## Na2Sr3Pd in Cmmm
r2SCAN results
cell volume per atom: 42.1 Å³ per atom

## SnMoO₂ in #12
r2SCANh results
cell volume per atom: 14.6 Å³ per atom

## HfGe₂O₆ in #15
HSE06 results
cell volume per atom: 14.1 Å³ per atom

## Ca₂WO₅ in #14
r2SCAN+rVV10 results
cell volume per atom: 12.7 Å³ per atom

## Tb2Mg3Co2 in Cmmm
r2SCAN results
cell volume per atom: 22.2 Å³ per atom

## Sr4ZrN4 in P-1
r2SCAN+rVV10 results
cell volume per atom: 19.5 Å³ per atom

## Ru₂TcGa in #225
r2SCAN results
cell volume per atom: 14.1 Å³ per atom

## AgCd₂GaTe₄ in #121
r2SCAN+rVV10 results
cell volume per atom: 32.3 Å³ per atom

## Ni₂TiIn in #225
revTPSS results
cell volume per atom: 13.7 Å³ per atom

## Mg₆Cd₃In in #11
r2SCAN results
cell volume per atom: 21.6 Å³ per atom

## Ti₂Pd₃Pt₃ in #194
r2SCAN results
cell volume per atom: 14.9 Å³ per atom

## PtSnO₄ in #109
HSE06 results
cell volume per atom: 11.3 Å³ per atom

## zircon-type ScPO4 in I41/amd
r2SCAN+rVV10 results
cell volume per atom: 10.4 Å³ per atom
measured: volume = 10.50 Å³/atom (diffraction)

## HgInAsSe in R3m
r2SCAN+rVV10 results
cell volume per atom: 28.5 Å³ per atom

## GaSb (gallium antimonide) in #139
r2SCAN results
cell volume per atom: 23.7 Å³ per atom

## Cu2MgSiSe4 in Pmn21
HSE06+D3 results
cell volume per atom: 21.2 Å³ per atom
measured: volume = 21.98 Å³/atom (293 K, diffraction)